Simulation summary

Compound & Space group & System & Theory & Computed bandgap energy [eV] & measured \\
\hline
Sc$_3$Ti$_4$WN$_8$ & R-3m, rhombohedral & no spin & r²SCAN & 0.0 & - \\
Lu$_8$YAl$_7$O$_{24}$ & P-1, triclinic & - & PBE0 & 7.9 & - \\
BiO2 & Pbcn & - & r²SCAN & 1.6 & BiO2 (C2/c): optical gap 2.0 eV (at an unstated temperature) \\
In$_2$P$_3$N$_7$ & P-42$_1$m, tetragonal & - & HSE06 & 2.9 & - \\
Cs$_2$AgYCl$_6$ & Fm-3m, cubic & - & an optimally tuned hybrid with spin-orbit coupling & 7.4 & - \\
UB$_6$O$_{12}$ & R-3, rhombohedral & - & HSE06 & 4.1 & - \\
AuRhS$_2$ & R-3m, rhombohedral & - & HSE06 & 1.6 & - \\
NaLiTlMgSbSe$_4$ & P6$_3$mc, hexagonal & - & r2SCAN+rVV10 & 0.9 & - \\
BaThAlAs$_3$ & Pnma, orthorhombic & - & r2SCANh & 1.2 & - \\
Na$_2$AgAl$_{13}$Te$_{20}$ & P1, triclinic & - & DD-RSH-CAM with spin-orbit coupling & 2.1 & - \\
NaCl-type BaTe & - & - & HSE06 & 2.3 & - \\
Zn3MoN4 & Pmn21 & - & r2SCANh & 3.2 & - \\
GdSn22SbO48 & Cmm2 & - & HSE06 & 2.8 & - \\
NaGeB3 & R-3m & - & DD-r2SCANH with spin-orbit coupling & 3.6 & - \\
BaYPt$_2$ & Pmmn, orthorhombic & - & r²SCAN & 0.0 & - \\
delafossite CuCoO$_2$ & - & - & r2SCAN+U & 1.7 & - \\
Pb$_2$O$_3$ & P2$_1$/c, monoclinic & - & HSE06 & 2.0 & - \\
MnV$_2$Se$_3$ & P6$_3$/mmc, hexagonal & - & r²SCAN & 1.1 & - \\
CdZnS$_2$ & Pna2$_1$, orthorhombic & - & r²SCAN & 2.1 & - \\
double perovskite Y$_2$CoMnO$_6$ & - & - & HSE06 & 1.7 & - \\
pre-perovskite PbTiO$_3$ & - & - & HSE06 & 3.5 & - \\
2Ha-TaSe$_2$ & - & - & r2SCAN+rVV10 & 0.2 & band gap 0 eV (a metal, no gap) \\
YNi2Zn3 & P6/mmm & - & PBEsol & 0.0 & - \\
PbBO$_3$ & R-3, rhombohedral & - & HSE06 & 2.6 & - \\